Computed values

In experiments on YAl2 (Fd-3m), a = 7.863 Å (powder XRD). With LAK, we obtain for cubic Laves phase yttrium dialuminide a unit-cell parameter a of 7.892 angstrom.
As measured, Ru (P63/mmc) has a shear modulus of 172.6 GPa, a Young's modulus of 431.49 GPa (polycrystal, 298 K), a Poisson's ratio of 0.25 (hcp), a C11 of 562.6 GPa (hcp, single crystal, 298 K, adiabatic), a C12 of 187.8 GPa (hcp, single crystal, 298 K, adiabatic) and a C13 of 168 GPa (hcp, 300 K). With RPBE, we obtain for hexagonal close-packed elemental ruthenium a modulus of elasticity in shear (isotropic) of 188 GPa, an E (polycrystalline average) of 465 GPa, an isotropic Poisson's ratio of 0.239, a stiffness matrix element C11 of 541 GPa, a stiffness matrix element C12 of 171 GPa and a stiffness matrix element C13 of 160 GPa.
Calculations on double perovskite barium magnesium tungstate with B3LYP yield an optical dielectric constant of 3.99.
As measured, BaB6 (Pm-3m) has a volume of 11.11 Å³/atom (diffraction). Calculations on BaB6 [Pm-3m] with BEEF-vdW yield a mean atomic volume of 11.2 Å^3/atom.
With revPBE+D3, we obtain for disodium ditungstate [Cmce] (remark: D3 may have made this false; of the electrons alone, at long wavelengths) a real part of the refractive index of 1.79 and a n_max − n_min of 0.227.
When HgIn2Te4 (I-4) is measured, a = 6.21 Å (tetragonal, chalcopyrite type). With r2SCAN meta-GGA, we obtain for defect chalcopyrite HgIn2Te4 a unit-cell parameter a of 6.356 angstrom and a lattice constant c of 12.567 angstrom.
Measurements on NiO (Fm-3m) find a highest zone-centre phonon of 399 cm⁻¹ (at room temperature, by infrared reflectivity, on a single crystal). Calculations on nickelous oxide [Fm-3m] with revPBE (remark: without LO-TO splitting) yield a top zone-centre optical mode of 314 1/cm.
Calculations on β-lithium metagallate with BEEF-vdW yield an E_f of -2.05 eV/atom.
Calculations on NaGe3P3 [Pmc2_1] (on the r2SCAN structure) with HSE06 with spin-orbit coupling yield a calculated smallest valence-to-conduction band separation at the same k-point of 2.07 eV.
When In0.5Al0.5P (zincblende random alloy, F-43m) is measured, the smallest direct gap is 2.6 eV (film, low-temperature optical absorption). Calculations on ordered In0.5Al0.5P [I-42d] with vdW-DF2 yield a calculated smallest valence-to-conduction band separation at the same k-point of 1.22 eV.
Calculations on LiBaB9O15 [R-3c] with HSE06+D3 yield a calculated smallest valence-to-conduction band separation at the same k-point of 7.48 eV.
Measurements on Bi2O3 (β, tetragonal, P-421c) find a band gap of 2.58 eV. With r2SCAN0, we obtain for alpha-bismuth sesquioxide [P2_1/c] a calculated smallest valence-to-conduction band separation at the same k-point of 4.71 eV.
Measurements on CaMoO4 (I41/a) find a band gap of 4.76 eV (single crystal, optical absorption edge). With G0W0 and the Bethe-Salpeter equation, for the lowest exciton, which may be dark or indirect, we obtain for scheelite-type CaMoO4 [I41/a] (on the r2SCAN structure) a calculated E_g^opt of 4.33 eV.
Measurements on RbBi2 (Fd-3m) find a = 9.601 Å (C15 Cu2Mg type). With vdW-DF2, we obtain for C15 RbBi2 a unit-cell parameter a of 9.967 angstrom.
When BiSI (Pnma) is measured, the formation enthalpy is -0.4018 eV/atom (powder, 298 K, decomposition pressure measurements). With DFT-LDA, we obtain for demicheleite-(I) (bismuth thioiodide) an E_f of -0.43 eV/atom.
Experimentally, ScB2 (P6/mmm) has a = 3.146, c = 3.517 Å (AlB2 type). With LAK, we obtain for AlB2-type ScB2 [P6/mmm] a unit-cell parameter a of 3.151 angstrom and a lattice constant c of 3.540 angstrom.